{"compound": "rutile SnO2(100) surface", "space_group": "P42/mnm, no. 136", "system": "7.2-Å-thick slab", "method": "PBE+D3(BJ)", "calculated smallest direct gap [eV]": 1.635, "experiment": "bulk SnO2 (rutile, P42/mnm): band gap = 3.7 eV"}
{"compound": "monoclinic GaCuSeTe", "space_group": "Cc, no. 9", "method": "RPBE", "calculated smallest direct gap [eV]": 0.326, "experiment": "GaCuSeTe (I-42d): band gap = 1.5 eV (film, optical transmittance and reflectance)"}
{"compound": "monoclinic Al3GaIn2P3As3(010) surface", "space_group": "Cm, no. 8", "system": "6.1-Å-thick slab", "method": "HSE06 hybrid DFT", "calculated smallest direct gap [eV]": 1.266}
{"compound": "rhombohedral ordered CdSe0.2Te0.8(11-20) surface", "space_group": "R3m, no. 160", "system": "4.5-Å-thick slab", "method": "GGA-PBEsol", "calculated smallest direct gap [eV]": 1.945, "experiment": "bulk CdSe0.2Te0.8 (alloy, F-43m): band gap = 1.43 eV (photoluminescence)"}
{"compound": "rhombohedral ordered Si0.5Ge0.5(10-10) surface", "space_group": "R-3m, no. 166", "system": "6.9 Å slab, dangling bonds saturated with H", "method": "HSE06@PBE", "calculated smallest direct gap [eV]": 2.190}
{"compound": "rhombohedral MoSeTe", "space_group": "R3m, no. 160", "method": "HSE06@PBE", "calculated smallest direct gap [eV]": 1.851}
{"compound": "GaAlN2", "space_group": "Pmn21", "system": "(100) surface, 9.5 Å film", "method": "GGA-PBE", "calculated smallest direct gap [eV]": 2.308}
{"compound": "rhombohedral ordered PbS0.6Se0.2Te0.2(11-20) surface", "space_group": "R3m, no. 160", "system": "4.3-Å-thick slab", "method": "HSEsol", "calculated smallest direct gap [eV]": 2.125}